According to HSE06, SnGe₃C₂ (P3m1) (under 2.5 GPa) has a volume of 16 Å³/atom.

At the r²SCAN+SOC level, Cu₅Sn intermetallic (P2/m) shows a volume of 13 Å³/atom.

According to MACE-MPA-0 (machine-learned potential), Ba2SrZr3O9 (P3m1) has a volume of 15 Å³/atom.

According to HSEsol, platinum phosphide (Pt₃P₂) (P4̄m2) has a volume of 15 Å³/atom.

According to r2SCAN, ceria (CeO₂) (Fm3̄m) has a volume of 13 Å³/atom. As measured, it has a volume of 13.18 Å³/atom (298 K, diffraction).

At the HSE06 level, Rh₂In₂Sn intermetallic (P3̄m1) (+1.5% (0001) biaxial strain) shows a volume of 19 Å³/atom.

At the HSE06 level, InGaSb2 (I-42d) shows a volume of 32 Å³/atom.

According to OFR2, ZrTi7C2N2 (Imm2) has a volume of 13 Å³/atom.

According to PET-OMAD-S (machine-learned potential), La₄S₄TeSe (C2/m) has a volume of 34 Å³/atom.

According to PET-OMat-S+D3(BJ) (machine-learned potential), 3R-WS2 (R3m) has a volume of 18 Å³/atom. Experimentally, it has a volume of 17.74 Å³/atom (diffraction).

According to r2SCAN, SnGeSi₂O₈ (Immm) has a volume of 9 Å³/atom.

According to r2SCAN, LuTaS4 (C2/c) has a volume of 21 Å³/atom.

At the PBEsol level, Cd₃PBrI₂ (Pm) shows a volume of 34 Å³/atom.

According to r2SCAN, gold gallium sulfide (AuGaS₂) (I4̄2d) has a volume of 21 Å³/atom.

At the HSE06+D3(BJ) level, vanadium titanium rhenium sulfide (V₂TiReS₈) (Pmm2) shows a volume of 16 Å³/atom.

According to rVV10, molybdenum vanadium telluride (MoVTe₄) (P6̄m2) has a volume of 27 Å³/atom.

According to MACE-MPA-0 (machine-learned potential), MnCo (Pm-3m) (+2.4% biaxial strain in the (110) plane) has a volume of 12 Å³/atom.

At the PET-OMAD-S (machine-learned potential) level, Cs₂GeCl₂I₂ (I4/mmm) shows a volume of 37 Å³/atom.

At the rev-vdW-DF2 level, titanium tin sulfide (TiSnS₄) (P3̄m1) shows a volume of 21 Å³/atom.

At the LDA level, Ti₂Pt intermetallic (I4/mmm) shows a volume of 15 Å³/atom.

At the LDA level, thortveitite (Sc₂Si₂O₇) (C2/m) shows a volume of 11 Å³/atom. When it is measured, the volume is 11.47 Å³/atom (diffraction).

According to optPBE-vdW, Mo₂PtNi intermetallic (Pmm2) has a volume of 15 Å³/atom.

At the PET-OMAD-S (machine-learned potential) level, rock-salt ScAs (Fm3̄m) shows a volume of 20 Å³/atom. As measured, it has a volume of 20.39 Å³/atom (diffraction).

According to LDA, Ag₂TeF₆ (R3̄) (remark: doubtful: it relaxed to a cell whose proportions differ from the given one's by over 8%) has a volume of 14 Å³/atom.

According to r2SCAN, zirconium iridium nickel silicide (ZrIrNiSi₂) (I4̄m2) has a volume of 15 Å³/atom.

According to r²SCAN+SOC, LaSc2In3 (P4/mmm) has a volume of 25 Å³/atom.

At the SevenNet-l3i5 (machine-learned potential) level, SnGe₄Se₄Te (R3m) (-0.75% (0001) biaxial strain) shows a volume of 26 Å³/atom.

According to HSE06, VSbO5 (C2/c) has a volume of 14 Å³/atom.

At the PET-OMAD-S+D3(BJ) (machine-learned potential) level, Ga₄TeSe₃ (Pm) shows a volume of 24 Å³/atom.

At the LDA level, Nb3Rh (Pm-3n) shows a volume of 16 Å³/atom. In the lab, it shows a volume of 16.73 Å³/atom (diffraction).

At the r²SCAN+D4+SOC level, Mg5HgS2Se2Te2 (P1) shows a volume of 27 Å³/atom.

According to PET-OMat-S (machine-learned potential), Sn5S2Te3 (Cm) has a volume of 30 Å³/atom.